First-principles data

Cu2CaGeTe4 (I-4) by PBEsol → E_form -0.30 eV per atom
ZrPdPb intermetallic (F-43m), on the lattice of TiPdPb by SOGGA11-X → calculated VBM–CBM gap 1.69 eV
C26H18Se2 (P-1), at 2 GPa by r2SCAN (remark: doubtful) → CBM effective mass 5.55 m0
Cu2BiSbS2F4 (Amm2) by vdW-DF3-opt1 → CBM effective mass 0.48 m0
SnHg3S4 (P-43m), +2% biaxial strain in the (001) plane by v2-sregTM (remark: doubtful) → harmonic mean of the directional hole effective masses 1.164 m0
Ge1 In1 P1 (P63mc), -4.5% biaxial strain in the (11-20) plane, other dimensions held by LDA → mean density of states in a window of roughly ±0.2 eV centred on EF 0.408 states/eV per atom
C4H10N4O2 (P-1), at 2 GPa by r²SCAN0 (remark: doubtful: the cell may not be fully relaxed) → calculated minimum direct band gap 7.494 eV
rhombohedral Bi (R-3m), -0.75% uniaxial strain along [11-20] by PET-OMat-S (machine-learned potential) → mean atomic volume 36.5 Å³ per atom; vs expt.: unstrained Bi (R-3m): volume 35.38 Å³/atom (diffraction)
In5GaN5As (Cm), +2% biaxial strain in the (001) plane by LDA → mean density of states in a window of roughly ±0.4 eV centred on EF 0.067 states/eV per atom
NpPd5Al2 intermetallic (I4/mmm) by optB86b-vdW (remark: not the ground state) → net magnetic moment μ 0.45 μ_B/atom
SrIrIn intermetallic (Pnma) by SevenNet-l3i5 (machine-learned potential) → B0 69 GPa
francium cesium sodium antimonide FrCsNaSb (P-3m1) by PET-MAD-S 1.6+D3(BJ) (machine-learned potential) → single-crystal elastic constant C44 9.83 GPa, Poisson's ratio (Hill) 0.237, longitudinal wave speed cL in a polycrystal 2.283 km s⁻¹, S-wave velocity of the polycrystalline material 1.339 km s⁻¹, θD from the mean sound velocity 124.0 K
rubidium niobium oxide Rb3NbO4 (I-42m), +4.5% biaxial strain in the (100) plane by HSE06 → mean atomic volume 25.4 Å³ per atom
La4PtCu2Pd intermetallic (Pmm2) by HSE12s → mean density of states in a window of roughly ±0.2 eV centred on EF 0.798 states/eV per atom
ScBiTe3 (P-1) by r2SCAN → calculated density 6.154 g/cm3, average nearest-neighbor distance ⟨dNN⟩ 2.938 Å, unit-cell parameter a 8.607 Å, lattice constant b 8.662 Å, unit-cell edge length c 11.54 Å, mean distance between the Te site and its first-shell neighbors 3.066 Å
copper lithium iridium hydride CuLi2IrH6 (P-3m1) by r2SCAN → CBM effective mass 0.52 m0